Calculated properties

Within GGA-PBEsol, monoclinic ScAlInN<sub>3</sub> (space group Cc) (remark: doubtful: it includes the strain energy of another functional's geometry) is found to have an energy of mixing from ScIn2N3 and ScAl2N3 in the Cc structure of 23.35 meV/atom.
monoclinic ordered AlP<sub>0.5</sub>Sb<sub>0.5</sub>(010) surface (space group Cm) (10.4 Å thick) was studied in HSE06@PBE, where its calculated smallest direct gap equals 1.492 eV.
Within PBE+D4, rock-salt InN(110) surface (space group Fm-3m) (16.5 Å thick) (remark: doubtful: it includes the strain energy of another functional's geometry) is found to have a surface energy of 1.85 J/m².
Within GGA-PBEsol, monoclinic NiAg<sub>2</sub>Cu<sub>2</sub>Al<sub>5</sub> (space group Cm) is found to have a shortest distance between two atoms of 2.345 Å.
Within PET-OMat-S (machine-learned potential), a lanthanum substitutional on barium (La<sub>Ba</sub>) in orthorhombic KBa<sub>4</sub>Sb<sub>3</sub>O (space group Fmmm) (1 in every 16 substituted) is found to have a substitution energy of -0.32 eV.
Within revPBE, orthorhombic ordered PtGe<sub>0.5</sub>Si<sub>0.5</sub>(100) surface (space group Pmma) (7.5 Å thick) (remark: doubtful: it includes the strain energy of another functional's geometry) is found to have a surface energy of 0.47 J/m².
A neutral Te vacancy in In4TeSe2S (space group P3m1) (32-atom cell, from the pure elements) was studied in WC (remark: doubtful: it includes the strain energy of another functional's geometry), where its defect formation energy equals 1.46 eV.
Within GGA-PBE, the (10-10) surface of Re2C (space group P63/mmc) (7.4 Å film) is found to have a work function of 5.02 eV.
BiSbSeTe2 (space group Pm) was studied in r²SCAN (remark: doubtful), where its hole mass (harmonic mean over directions) equals 0.180 m_e.
Within GGA-PBEsol, B2 NiAl(110) surface (space group Pm-3m) (8.1 Å thick) is found to have a mean distance to the nearest neighbour of 2.430 Å, a distance between the film's outermost nuclei of 6.225 Å and a shortest distance between two atoms of 2.386 Å.
Within r²SCAN, O substituting for N (site 1 of 2) in β-Cr2N (space group P-31m) (1 in 9) is found to have a density of states within about 0.4 eV of the Fermi level of 1.045 states/eV per atom.
monoclinic Sc<sub>4</sub>AlInN<sub>6</sub> (space group C2/m) was studied in r²SCAN, where its mean distance from Al to its 6 nearest neighbours equals 2.144 Å and its mean distance from In to its 6 nearest neighbours equals 2.308 Å.
Within GGA-PBEsol, cubic Cs<sub>2</sub>PtH<sub>6</sub> (space group Fm-3m) is found to have a calculated smallest direct gap of 3.758 eV.
Within GGA-PBE, orthorhombic BaPbTi<sub>2</sub>O<sub>6</sub> (space group Imm2) is found to have a mean distance from Pb to its 12 nearest neighbours of 2.887 Å.
A bismuth substitutional on antimony (Bi<sub>Sb</sub>) in trigonal In<sub>3</sub>P<sub>2</sub>Sb (space group P3m1) (1 in every 4 substituted) was studied in GGA-PBE, where its lattice constant a equals 4.381 Å, its lattice constant c equals 10.79 Å, its mean distance from the doped site to its 4 nearest neighbours equals 2.866 Å and its change in volume per atom equals 0.846 %.
Within SevenNet-0 (machine-learned potential), an antimony substitutional on selenium (Sb<sub>Se</sub>) in a sheet of HfSe<sub>2</sub> (in-plane biaxial strain ε = -0.8%, substitution fraction 1/24) is found to have a substitution energy of 1.91 eV.
The (11-20) surface of Ga2AlP3 (space group P3m1) (3.8 Å film) was studied in HSE06@PBE, where its calculated band gap equals 2.72 eV.
tetragonal ordered Mg<sub>0.5</sub>Zn<sub>0.5</sub>F<sub>2</sub>(100) surface (space group P-42<sub>1</sub>m) (7.1 Å thick) was studied in DFT-LDA, where its calculated band gap equals 4.35 eV.
Within GGA-PBE, a two-dimensional crystal of TlF-I (1L) is found to have an electron affinity of 1.87 eV.
Within GGA-PBE, the (100) surface of Ti4CN (space group C2/m) (8.9 Å film) is found to have a surface energy of 2.00 J/m².
Within GGA-PBEsol, tetragonal Li<sub>2</sub>PtF<sub>6</sub> (space group P4<sub>2</sub>/mnm) is found to have a volume of 10.9 Å³ per atom. Experiment gives Li2PtF6 (P42/mnm) a volume of 10.93 Å³/atom (150 K, diffraction).
Within GGA-PBEsol, a lead substitutional on palladium (Pb<sub>Pd</sub>) in monoclinic PdNiTe<sub>2</sub>Se<sub>2</sub> (space group P2/m) (1 in every 4 substituted) is found to have a lattice constant c of 6.753 Å.
Fe2P-type Pt<sub>2</sub>Ge(10-10) surface (11.9 Å thick) was studied in r²SCAN, where its density of states within about 0.2 eV of the Fermi level equals 0.300 states/eV per atom.
Within GGA-PBE, monoclinic InAlPAs(010) surface (space group Pm) (10.2 Å thick) is found to have an ionization potential of 5.14 eV.
Within GGA-PBEsol, the (110) surface of cubic BAs (space group F-43m) (15.2 Å film) is found to have an electron affinity of 4.90 eV.
A phosphorus substitutional on oxygen (P<sub>O</sub>) in rock-salt CdO (1 in every 16 substituted) was studied in r²SCAN (remark: doubtful: the moment doesn't fit the electron count, so bands are partly filled on this k-mesh), where its net spin moment of the cell equals 0.819 μB and its largest spin moment on one atom equals 0.151 μB.
Within GGA-PBE, a film with its surfaces parallel to the (001) planes of HfVGe (~7 Å thick, indexed on the ordered crystal's axes, outermost Ge replaced by Ga) is found to have a density of states within about 0.2 eV of the Fermi level of 0.678 states/eV per atom.
Within r²SCAN, orthorhombic SnSi<sub>5</sub>(010) surface (space group Imm2) (slab thickness 17.8 Å, H-passivated) is found to have a surface energy relative to the bulk and H2 molecules of 0.148 J/m².
Neutral interstitial calcium (Ca<sub>i</sub>) in cubic CaF<sub>2</sub> (space group Fm-3m) (24-atom host supercell) was studied in GGA-PBE, where its largest shift of a host atom equals 0.319 Å.
The (10-10) surface of h-MgO (space group P63/mmc) (9.1 Å film) was studied in DFT-LDA (remark: doubtful: it includes the strain energy of another functional's geometry), where its surface energy equals 1.34 J/m². Experimentally, MgO (Fm-3m) has a mean surface energy of 1 J/m² (298 K).
Within GGA-PBE, cubic Li<sub>3</sub>As(110) surface (space group Fm-3m) (10.8 Å thick) is found to have a surface energy of 0.66 J/m².
A boron substitutional on silicon (B<sub>Si</sub>) (site 2 of 2) in trigonal WSiC<sub>2</sub> (space group P3m1) (1 in every 8 substituted) was studied in GGA-PBE, where its lattice constant a equals 3.105 Å, its lattice constant c equals 11.02 Å, its mean distance from the doped site to its 4 nearest neighbours equals 1.766 Å and its change in volume per atom equals -1.861 %.